Calculated properties

crystal; symmetry; case; theory; remark; result; experimental value
MgWCo₄Ga₂; P4/mmm; -; PBEsol; -; volume 12.3 Å³/atom; -
In₄GaP₃As₂; Imm2; biaxially strained by +1% in the (001) plane; PET-OMat-S (machine-learned potential); -; volume 26.6 Å³/atom; -
TiRh₂Al₅; P2/m; -; HSE06; without LO-TO splitting; highest zone-center phonon 426 cm-1; -
SrYLuF₈; C2; -; r2SCAN; -; volume 13.0 Å³/atom; -
NbMnSe₅; P2₁/m; -; HSE06; not the ground state; computed band gap 0.00 eV; -
Ag₂ZnSnS₃Te; Cm; Cm-type order, 50% pairs of dissimilar atoms; r2SCAN; -; "density 5.189 g/cm³; mean distance to the nearest neighbour 2.452 Å; lattice constant a 20.46 Å; lattice constant b 7.906 Å; lattice constant c 7.421 Å; β of the conventional cell 93.80 °"; -
Mg₄CuZnGa₂; R3̄m; -; r2SCAN; -; volume 17.2 Å³/atom; -
zincblende MnTe; -; -; PBEsol; -; volume 30.4 Å³/atom; MnTe (P63/mmc): volume 25.20 Å³/atom (diffraction)
Pb₃O₄; Pbam; +1% (001) biaxial strain, out-of-plane dimension fixed; HSE06; -; electron effective mass 0.48 m_e; -
AuPd4In; Cmmm; -; PET-OMat-S (machine-learned potential); -; lowest optical phonon at the zone centre (negative if imaginary) 86.65 cm⁻¹; -
Mo₂InC; R3m; -; PET-OMAD-S (machine-learned potential); -; bulk modulus 166 GPa; -
Sr₂BiSbO₆; R3̄; under an applied pressure of 4 GPa; PBEsol; -; volume 14.3 Å³/atom; -
UH₂O₄; Cmce; biaxially strained by +1% in the (100) plane; r2SCAN; -; computed band gap 2.25 eV; -
WRu4; I4/m; -; r2SCAN; -; "density 13.93 g/cm³; mean distance to the nearest neighbour 2.654 Å; lattice constant a 6.062 Å; lattice constant c 3.817 Å; mean distance from the Ru site to its 12 nearest neighbours 2.704 Å"; -
As₄S₃Te₃; -; 2D form; PBEsol; doubtful; ionization potential 5.88 eV; -
Fe3Co2Ni5; P3m1; -; mBEEF; -; "density of states within about 0.2 eV of the Fermi level 0.849 states/eV per atom; spin polarisation near the Fermi level -68.19 %; largest spin moment on one atom 2.708 μB"; -
Ca₃HfTiMnO₉; P3m1; -; PBEsol; -; magnetic moment 0.20 μB/atom; -
GeInSbTe₄; Cm; -; r2SCAN+rVV10; -; "density 6.311 g/cm³; mean distance to the nearest neighbour 2.919 Å; lattice constant a 28.25 Å; lattice constant b 4.206 Å; lattice constant c 7.289 Å; β of the conventional cell 95.16 °"; GeInSbTe4 (trigonal): density 6.4722 g/cm³ (X-ray density from lattice parameters)
CsRb₃P₂Cl₁₀; Pmm2; -; r2SCAN; -; elastic Debye temperature 171.5 K; -
HfIrSi; Pnma; -; r2SCAN; -; "density of states within about 0.4 eV of the Fermi level 0.481 states/eV per atom; shear modulus (Hill average) 124.2 GPa; Young's modulus (Hill average) 315.2 GPa; Poisson's ratio (Hill average) 0.269; longitudinal speed of sound in a polycrystal 5.284 km/s; transverse speed of sound in a polycrystal 2.971 km/s"; -
NbCrF6; P4/mmm; on the lattice of NbMoF6; r2SCAN; -; computed band gap 0.00 eV; -
Pd₆Pt; C2/m; -; PBEsol; -; bulk modulus 217 GPa; -
Zr₄AgIn₃; P4/mmm; -; optPBE-vdW; -; density of states within about 0.2 eV of the Fermi level 0.709 states/eV per atom; -
AmOBr; -; 2D form; PBEsol+U; -; largest spin moment on one atom 6.115 μB; -